Simulation summary

Heusler FeCo2Ge, uniaxially strained by +0.8% along [111] by MACE-MPA-0 (machine-learned potential) => volume 11.8 Å3/atom
NbIr3 (Pm-3m) by r2SCAN+D3(BJ)-ATM => volume 14.7 Å3/atom [observed: volume = 14.75 Å³/atom (diffraction)]
ZnScS2 (#166) by PBEsol => volume 16.9 Å3/atom
CaCd3Ru2Zn6 (R3m) by r2SCAN => volume 16.6 Å3/atom
WRh (#51) by PBEsol+SOC => volume 14.4 Å3/atom
CsRbCdSnCl6 (#146) by PET-MAD-S 1.6 (machine-learned potential) => volume 31.1 Å3/atom
TiIrCuAl6 (#99) by MS-PBEl => volume 17.5 Å3/atom
ordered Zn0.5Cd0.5S0.5Se0.5 (#8) by PBEsol => volume 23.5 Å3/atom
RbKCd2Sb2 (P-3m1) by r2SCAN => volume 36.0 Å3/atom
TiV2 (#65) by r2SCAN+SOC => volume 14.6 Å3/atom
MgZnIn (#216) by HSE12s => volume 22.4 Å3/atom
ordered Sc0.8Al0.2N (#87) by HSE06 => volume 10.8 Å3/atom
Y3NiAg2 (#12) by r2SCAN => volume 22.3 Å3/atom
BiRhI6 (#5) by r2SCAN+D3(BJ) => volume 38.8 Å3/atom
ordered Rb0.75K0.25CuO (#44) by HSE06 => volume 23.8 Å3/atom
PbTe (#194), -2.4% (11-20) biaxial strain by GFN1-xTB (tight binding) => volume 29.8 Å3/atom [observed: unstrained PbTe (Fm-3m): volume = 33.61 Å³/atom (298 K, diffraction)]
Cu2HgSnSe3Te (#8), -1% (010) biaxial strain by PBEsol => volume 25.1 Å3/atom
B3PAsSb (Imm2), at 9 GPa by WC => volume 13.4 Å3/atom
ordered Zr0.25Ti0.75B (#25) by PET-OMat-S (machine-learned potential) => volume 11.4 Å3/atom
Fe2Co3Ge (#164) by r2SCAN => volume 11.6 Å3/atom
Ba2AlTaO6 (P4/mmm) by HISS => volume 12.7 Å3/atom
AgGaSeTe (#24) by PET-OMAD-S (machine-learned potential) => volume 27.0 Å3/atom
LaAu2B2C (#139) by MACE-MPA-0 (machine-learned potential) => volume 14.9 Å3/atom
SiC (#65) by PET-MAD-S 1.6+D3(BJ) (machine-learned potential) => volume 14.3 Å3/atom [observed: SiC (24-layer polytype, R3m): volume = 10.37 Å³/atom (diffraction)]
orthorhombic CrB by r2SCAN => volume 8.2 Å3/atom [observed: volume = 8.55 Å³/atom (diffraction)]
NaBaAs (#129) by PBEsol => volume 29.5 Å3/atom
Ba2AuIn3 (#8), -3% (001) biaxial strain by PBEsol => volume 28.7 Å3/atom
chalcostibite CuSbS2 by PET-OMat-S+D3(BJ) (machine-learned potential) => volume 20.1 Å3/atom [observed: volume = 20.69 Å³/atom (diffraction)]
MgAl2Se4 (#121) by LDA => volume 24.2 Å3/atom
D019 Ti3Ga by HSE06 => volume 16.1 Å3/atom [observed: volume = 16.54 Å³/atom (diffraction)]
In5As2PSO2 (#25) by N12 => volume 25.5 Å3/atom
Cu2HgSnSe2Te2 (#42) by HSE12s => volume 27.7 Å3/atom